DFT results

Compound  Symmetry  System  Theory  Remark  Result  measured
barium lanthanum tantalum oxide (Ba₂LaTaO₆)  R-3  neutral barium vacancy, 30-atom host supercell, chemical potentials taken from the elemental phases  r2SCAN+D3(BJ)  -  formation energy E_f 9.55 eV  -
orthorhombic RuB₂  -  (100) face, t_film = 8.5 Å  r²SCAN  -  surface formation energy 2.69 J m⁻²  -
hafnium zirconium nitride (Hf₃ZrN₄)  Pmmm  neutral carbon interstitial defect, cell size N_atoms = 32  rev-vdW-DF2  -  DOS near EF (about ±0.4 eV) 0.278 states/eV per atom  -
Zn₂SeS  P-4m2  -  PBEsol  -  V/N 21.3 Å^3/atom  -
Ge₃Si₂C  P3m1  neutral oxygen interstitial defect, cell size N_atoms = 24  LDA  -  DOS near EF (about ±0.4 eV) 0.104 states/eV per atom  -
rhombohedral LaOF  -  (0001) face, t_film = 13.4 Å  PBEsol  -  surface formation energy 0.90 J m⁻²  -
zincblende SnGe  -  -  PBEsol  -  V/N 28.5 Å^3/atom  -
Ti-Fe compound TiFe  R-3m  -  PET-OMat-S (machine-learned potential)  -  V/N 12.9 Å^3/atom  TiFe (Pm-3m): volume 13.18 Å³/atom (diffraction)
Na2LiGa3S3Se3  P31m  (10-10) surface, 11.1 Å film  PBE+D3(BJ)  doubtful: it includes the strain energy of another functional's geometry  surface formation energy 0.34 J m⁻²  -
zincblende ZnSe  -  (110) face, t_film = 6.0 Å  PET-OMat-S (machine-learned potential)  -  surface formation energy 0.33 J m⁻²  surface energy 0.6 J/m² ((110) face, fracture energy, fracture experiments)
MoSTe  P3m1  two-dimensional crystal, 1L  r2SCAN+rVV10  doubtful  ionization energy 6.13 eV  -
rock-salt MgS  Fm-3m  (001) surface, 15.5 Å film  r²SCAN  -  surface formation energy 0.50 J m⁻²  -
TiGeSi  C2/c  (001) face, t_film = 6.5 Å  PBE  -  work function φ 3.94 eV  -
W-Mo-Al compound WMoAl₁₀  P312  zinc replacing aluminum (site 1 of 5), with 10% zinc  PBE  doubtful  DOS near EF (about ±0.4 eV) 0.325 states/eV per atom  -
barium zinc tungsten oxide (Ba₂ZnWO₆)  Fm-3m  neutral zinc vacancy, cell size N_atoms = 40  r²SCAN  doubtful: two programs disagree under PBEsol  cell spin magnetic moment 2.001 μ_B  -
EuGe2-type CaSi₂  -  (11-20) face, t_film = 9.7 Å  LDA  -  DOS near EF (about ±0.2 eV) 0.267 states/eV per atom  -